DFT results

Q: What does r2SCAN0 give for BaSr4Ca11O16 (space group I4/mmm)?
A: The calculated E_gap is 5.95 eV.

Q: What does r2SCAN give for the (101) surface of ScZr4N4 (space group C2/m)?
A: The surface energy per unit area is 1.58 J m⁻².

Q: What does r2SCAN give for LaMg4Cu2 (space group P42/mnm)?
A: The average vacancy-set energy is 1.28 eV.

Task: estimate the a search for hops corrected in HSE06 (with a learned potential, which alone relaxed some or all structures) result for BaTb₂NiO₅ (space group Immm, No. 71) (remark: here with no correction for the supercell's size).
Answer: HSE06 diffusion barrier for interstitial copper along the most favourable path 1.372 eV

Task: estimate the r2SCAN+U ΔSCF, scaled to measurement result for Gd₃GaO₆ (space group Cmc2₁, No. 36).
Answer: est. first 4f-to-5d transition energy of Ce(III) in absorption 3.00 eV

Task: estimate the r2SCAN result for Ni₃Cu₇ (space group R3̄m, No. 166).
Answer: heat of formation 0.01 eV atom⁻¹

Task: estimate the r2SCANh result for TiGeO₄ (space group Cmmm, No. 65).
Answer: heat of formation -2.58 eV atom⁻¹

Q: What does r2SCAN+rVV10 give for a neutral S vacancy in AgHg2AlS4 (space group I-42m)?
A: The total magnetic moment difference (cell with one vacancy minus perfect cell) is 0.00 Bohr magnetons.

Task: estimate the r2SCAN result for CaHfIr (space group P4/nmm).
Answer: net spin moment 0.00 μ_B/atom

Task: estimate the PBEsol result for the (201) surface of Sn5Se7 (space group C2/m).
Answer: surface energy per unit area 0.21 J m⁻²

Task: estimate the the study of a defect in DD-RSH-CAM (with r2SCAN's lattice and size correction) result for Si-site B (B_{Si}) in rankinite (Ca₃Si₂O₇).
Answer: donor ionisation energy EC − ED calculated with DD-RSH-CAM 5.50 eV, DD-RSH-CAM acceptor transition level of the defect relative to the valence band maximum 3.46 eV and distance of the deepest charge transition level from the closer band edge, calculated with DD-RSH-CAM 3.46 eV

Task: estimate the r2SCAN result for CdZn₂O₃ (space group Cc, No. 9).
Answer: DOS effective mass of electrons mde 0.13 m₀, DOS effective mass md* for holes 2.93 m₀, minimum energy separation to the next conduction band for states near the CBM 4.54 eV, minimum directional electron effective mass 0.13 m₀, maximum directional electron effective mass 0.14 m₀ and absolute CBM offset between spin channels 0.00 eV

Q: What does r2SCAN0 give for Pd₈Pt₇SnF₄₈ (space group R3̄, No. 148)?
A: The ρ is 6.38 g cm⁻³ and the formation energy with respect to competing phases is 0 meV atom⁻¹.

Q: What does r2SCAN+rVV10 give for LaAgSb2 (space group P4/nmm)?
A: The incompressibility is 68 GPa.
Measurements on LaAgSb2 (P4/nmm) find a bulk modulus of 74 GPa (powder, synchrotron XRD in a diamond anvil cell).

Q: What does BEEF-vdW, on RPBE's structures give for the NbPd₆In(001) surface (space group P4/mmm, No. 123)?
A: The O adsorption energy (BEEF-vdW) is 0.73 eV.

Q: What does r2SCAN+rVV10 give for the (211) surface of Sc6Pd7Al16 (space group Fm-3m)?
A: The surface energy per unit area is 1.74 J m⁻².

Task: estimate the r2SCAN result for Sc₃IrO₇ (space group C222₁, No. 20).
Answer: elongation of the equilibrium crystal shape 1.12, flatness of the equilibrium crystal habit 1.11, surface area fraction of the dominant form on the equilibrium crystal shape 55 %, Wulff-averaged surface energy 1.09 J m⁻², formation energy E_f of 5 nm NPs -2.721 eV atom⁻¹ and sphericity Ψ of the equilibrium particle shape 0.857

Task: estimate the r2SCAN result for Ti₃SnO₈ (space group Cmmm, No. 65).
Answer: self-trapping energy of the electron polaron 0.16 eV, self-trapped electron level depth 0.83 eV and EST (electron localised on a metal or metalloid) 0.16 eV

Q: What does r2SCAN give for LaBN₂ (space group R3̄c, No. 167)?
A: The net spin moment is 0.00 μ_B/atom.

Q: What does the study of a defect (r2SCAN, against HSE06's band edges) give for Cu in an interstitial position (Cuᵢ) in La₂Mo₂O₉ (space group P1, No. 1)?
A: The defect formation energy (DFE) with EF at the center of the band gap, under defect-favoring growth conditions is 0.27 eV and the formation energy of interstitial Cu at mid-gap, referenced to elemental Cu is 0.27 eV.

Q: What does r2SCAN give for CsZnP (space group P4/nmm)?
A: The elastic shear modulus is 16 GPa and the Young's modulus is 38 GPa.

Q: What does HSEsol give for PbMg₈Hg₈Cd₁₅Se₃₂ (space group P4̄, No. 81)?
A: The calculated E_gap is 1.02 eV.

Task: estimate the HSE06+D3 result for InGa₂N₃ (space group Cmc2₁, No. 36).
Answer: V/N 12.3 Å^3/atom

Task: estimate the a hydrogen-like model (on r2SCAN's band mass) result for C in an interstitial position (Cᵢ) in SnTaO₃ (space group C2, No. 5) (remark: a hydrogen-like estimate).
Answer: donor level below the CBM 0.00 eV and distance of the deepest charge transition level from the closer band edge 0.02 eV